crystal	space group	case	functional	remark	result	experiment
Fe3PtB4	Imm2	-	DFT-LDA	-	density of electronic states g(E) within roughly 0.4 eV on either side of the Fermi level 0.673 states/eV per atom; spin polarisation near the Fermi level -55.75 %; largest on-site spin moment 1.242 μ_B	-
Y2Sc4InN7	Imm2	neutral Sc vacancy (site 2 of 4), 28-atom cell	optB86b-vdW	doubtful	total magnetization of the cell 0.276 μ_B; largest on-site spin moment 0.104 μ_B	-
GaIn<sub>4</sub>As<sub>2</sub>Sb<sub>3</sub> (100)	Imm2	film thickness 8.9 Å	SCAN+rVV10	-	calculated lowest direct bandgap 0.724 eV	-
ZrGeO<sub>4</sub>	P4/nbm	-	rigid-ion Morse (force field)	-	mean atomic volume 10.4 Å^3/atom	ZrGeO4 (I41/a): volume 10.41 Å³/atom (diffraction)
AlWTaTi (110)	P4mm	film thickness 4.6 Å	r2SCAN+SOC	-	density of electronic states g(E) within roughly 0.2 eV on either side of the Fermi level 1.065 states/eV per atom	-
AgAu3In4Sn4	P-43m	-	MACE-MPA-0 (machine-learned potential)	-	polycrystalline transverse sound velocity 1.325 km/s; Debye temperature derived from elastic moduli 151.1 K	-
Ni<sub>2</sub>CoNaO<sub>6</sub>	C2/m	neutral vacancy on the O sublattice (V<sub>O</sub>) (site 1 of 2), 30 atoms/cell	HSE06 hybrid DFT	-	average outward breathing displacement of the defect's nearest neighbours 0.001 Å; greatest distance moved by any host atom 0.253 Å	-
Sc<sub>3</sub>SiN	-	slab model of the (100) surface, slab thickness of about 9 Å, surface indexed in the ordered cell	MS0	-	density of electronic states g(E) within roughly 0.2 eV on either side of the Fermi level 0.780 states/eV per atom	-